compound, symmetry, system, measured, method, remark, result
monoclinic Au8Ag3, "C2/m, #12", +1.5% biaxial strain in the (001) plane, -, PBEsol, "doubtful: the k-mesh, or the interpolation on it, may be too coarse", mean density of states in a window of roughly ±0.4 eV centred on E_F 0.269 states/eV per atom
rhombohedral HgGaN3O6, "R3, #146", -, -, HSE06+BSE, -, binding energy of the lowest zero-momentum exciton 1.439 eV
CdAl4Sb4Te, R3m, -, -, r²SCAN, doubtful, effective mass of electrons 0.33 m0
trigonal CoPt, "P-3m1, #164", -, "CoPt (P4/mmm): ordered moment = 1.7 μB (for Co, on a powder)", r²SCAN, -, mean density of states in a window of roughly ±0.2 eV centred on E_F 0.714 states/eV per atom; average electron speed at the Fermi level 4.794 10⁵ m/s; electron spin polarization in an energy window around E_F -49.53 %; maximum local spin moment 2.074 μ_B
AuO, P21/c, -, -, r²SCAN, -, mean atomic volume 14.8 Å^3/atom
Co2B, I4/mcm, spins alternating (001) planes, Co2B (I4/mcm): volume = 8.85 Å³/atom (diffraction), PBEsol, -, mean atomic volume 8.3 Å^3/atom
tetragonal PbZnSe2, "P4/mmm, #123", -, -, PBEsol, -, heat of formation -0.31 eV/atom
triclinic Li2Al2SeS3, "P1, #1", P1 order with 58% unlike pairs, -, SG4, doubtful: it includes the strain energy of another functional's geometry, heat of formation -1.06 eV/atom